GGA-PBEsol gives the Fe-Sn compound Fe3Sn in Fm-3m (remark: without LO-TO splitting) a maximum zone-center phonon frequency (no LO-TO splitting) of 256 1/cm.
r²SCAN gives the barium yttrium chromium oxide BaYCr2O6 in P-1 a largest atomic spin magnetic moment of 2.720 μ_B.
r²SCAN predicts that the hafnium nickel silicide Hf3NiSi4 in Pm has a density of states within about 0.2 eV of the Fermi energy of 0.433 states/eV per atom.
PBE+D3(BJ) predicts that wurtzite indium nitride in P6_3mc (-1.5% (10-10) biaxial strain) has a cell volume per atom of 15.5 Å³ per atom. When unstrained InN (P63mc) is measured, the volume is 15.39 Å³/atom (diffraction).
SevenNet-0 (machine-learned potential) gives ordered Hf0.5Zr0.5O2 in P-4m2 (+1% (001) biaxial strain) a strain energy of 3.756 meV per atom and a ⟨σ∥⟩ (tension positive) of 5.202 GPa.
GGA-PBEsol predicts that InGaNSb in R3m (-2.4% uniaxial strain along [0001]) has a cell volume per atom of 21.2 Å³ per atom.
PBE+U predicts that the mercury manganese fluoride Hg2MnF4 in Pbam has a unit-cell parameter a of 7.980 Å, a b-axis lattice constant of 8.877 Å and a c-axis length of 3.506 Å.
GGA-PBEsol predicts that the strontium titanium tantalum oxide Sr2TiTaO6 in P4/mmm has a cell volume per atom of 12.5 Å³ per atom.